Volume, by material and method

H2O (Cmc21): calculated: HSE06+D3 9.99 Å³/atom; DFT (PBE) 10.24 Å³/atom; DFT-LDA 8.383 Å³/atom; DFT (r2SCAN) 10.08 Å³/atom; hybrid DFT (HSE06) 10.31 Å³/atom | lab: 10.72 Å³/atom (diffraction)
Na3Ca3InP4 (P63mc): calculated: DFT (r2SCAN) 24.47 Å³/atom | lab: 24.64 Å³/atom (200 K, diffraction)
beta-BaZrF6: calculated: DFT (PBEsol) 14.81 Å³/atom; r2SCAN+rVV10 14.63 Å³/atom; hybrid DFT (HSE06) 15.15 Å³/atom; DFT (r2SCAN) 14.99 Å³/atom; DFT (PBE) 15.54 Å³/atom | lab: 15.02 Å³/atom (293 K, diffraction)
Dy2AlGe2 (P4/mbm): calculated: DFT (r2SCAN) 20.81 Å³/atom; DFT (PBE) 21.25 Å³/atom | lab: 21.14 Å³/atom (295 K, diffraction)
Li2B2S5 (Cmcm): calculated: DFT (r2SCAN) 19.84 Å³/atom; r2SCAN+rVV10 19.19 Å³/atom; DFT (PBEsol) 19.2 Å³/atom; DFT (PBE) 20.55 Å³/atom | lab: 19.45 Å³/atom (diffraction)
LiMoO2(PO4) (P21/c): calculated: DFT (r2SCAN) 12.47 Å³/atom | lab: 12.47 Å³/atom (293 K, diffraction)
Yb5Ge4 (Pnma): calculated: DFT (r2SCAN) 23.96 Å³/atom | lab: 23.88 Å³/atom (diffraction)
KAlP4O12 (C2/m): calculated: DFT (r2SCAN) 14.15 Å³/atom | lab: 14.05 Å³/atom (296 K, diffraction)
CsRb2SiF7 (P4/mbm): calculated: DFT (r2SCAN) 17.18 Å³/atom | lab: 17.59 Å³/atom (diffraction)
PtC2N2H8Cl2 (P-1): calculated: r2SCAN+rVV10 9.99 Å³/atom | lab: 10.53 Å³/atom (294 K, diffraction)
C4H4F3LiO6S (P21/c): calculated: r2SCAN+rVV10 10.72 Å³/atom | lab: 11.26 Å³/atom (110 K, diffraction)
BiAlBr6 (P-1): calculated: r2SCAN+rVV10 32.52 Å³/atom | lab: 33.22 Å³/atom (diffraction)
Cs2PdCl4 (P4/mmm): calculated: DFT (PBE) 39.23 Å³/atom; hybrid DFT (HSE06) 38.77 Å³/atom; DFT (r2SCAN) 37.49 Å³/atom; DFT (PBEsol) 35.94 Å³/atom; AM05 35.71 Å³/atom | lab: 36.76 Å³/atom (diffraction)
C2H10N2O8P2Zn2 (C2/c): calculated: r2SCAN+rVV10 9.03 Å³/atom | lab: 9.42 Å³/atom (293 K, diffraction)
orthorhombic Cd2SnO4: calculated: DFT-LDA 12.38 Å³/atom; DFT (r2SCAN) 12.68 Å³/atom; DFT (PBE) 13.21 Å³/atom; hybrid DFT (HSE06) 12.66 Å³/atom; DFT (PBEsol) 12.64 Å³/atom | lab: 12.51 Å³/atom (diffraction)
RbAu(SO4)2 (P-1): calculated: DFT (PBEsol) 15.23 Å³/atom; DFT (r2SCAN) 14.83 Å³/atom; DFT-LDA 13.6 Å³/atom; HSE06+D3 14.32 Å³/atom; mBEEF 15.18 Å³/atom | lab: 14.54 Å³/atom (diffraction)